Simulation summary

PET-MAD-S 1.6 (machine-learned potential) predicts that orthorhombic CsPH<sub>2</sub> (Imm2) (remark: without LO-TO splitting) has a highest-frequency Γ mode without LO–TO splitting of 2324 1/cm. PET-MAD-S 1.6 (machine-learned potential) predicts that orthorhombic Sr<sub>2</sub>CdSb<sub>2</sub> (Cmc2<sub>1</sub>) (+1% strain applied along the [001] axis) (remark: without LO-TO splitting) has a highest-frequency Γ mode without LO–TO splitting of 157 1/cm. Stillinger-Weber (force field) predicts that monoclinic Hg<sub>3</sub>ZnTe<sub>4</sub> (Pm) (remark: without LO-TO splitting) has a highest-frequency Γ mode without LO–TO splitting of 255 1/cm. GGA-PBEsol gives monoclinic barium bismuth oxide (C2/m) (remark: without LO-TO splitting) a highest-frequency Γ mode without LO–TO splitting of 480 1/cm. Measurements on it find a highest zone-centre phonon of 565 cm⁻¹ (breathing-distorted perovskite, Raman scattering). r²SCAN gives tetragonal YLuBiO<sub>2</sub> (I4mm) (remark: without LO-TO splitting) a highest-frequency Γ mode without LO–TO splitting of 554 1/cm. WC gives tetragonal ruthenium disulphide (P4<sub>2</sub>/mnm) (remark: without LO-TO splitting) a highest-frequency Γ mode without LO–TO splitting of 489 1/cm. GGA-PBEsol predicts that trigonal InAl<sub>3</sub>SbAs<sub>3</sub> (P3m1) (remark: without LO-TO splitting) has a highest-frequency Γ mode without LO–TO splitting of 365 1/cm. GGA-PBEsol gives tetragonal Sr<sub>2</sub>MnO<sub>2</sub>Cl<sub>2</sub> (I4/mmm) (+1.6% strain applied along the [001] axis) (remark: without LO-TO splitting) a highest-frequency Γ mode without LO–TO splitting of 514 1/cm. r²SCAN gives orthorhombic B<sub>4</sub>PAsSb<sub>2</sub> (Pmm2) (6 GPa) (remark: without LO-TO splitting) a highest-frequency Γ mode without LO–TO splitting of 738 1/cm. GGA-PBEsol predicts that triclinic Cu<sub>2</sub>InAlSe<sub>3</sub>S (P1) (remark: without LO-TO splitting) has a highest-frequency Γ mode without LO–TO splitting of 397 1/cm. GGA-PBEsol gives hexagonal Mo<sub>4</sub>ZnInC<sub>2</sub> (P-6m2) (remark: without LO-TO splitting) a highest-frequency Γ mode without LO–TO splitting of 625 1/cm. PET-MAD-S 1.6 (machine-learned potential) predicts that tetragonal In<sub>2</sub>GaPAs<sub>2</sub> (I-4m2) (remark: without LO-TO splitting) has a highest-frequency Γ mode without LO–TO splitting of 310 1/cm.